First-principles data

Ga₂AlN₃ in Imm2, orthorhombic / DFT-r2SCAN / computed band gap: 2.96 eV; vs measured: Ga2AlN3 (alloy, P63mc): band gap 4.09 eV (film, photoluminescence peak)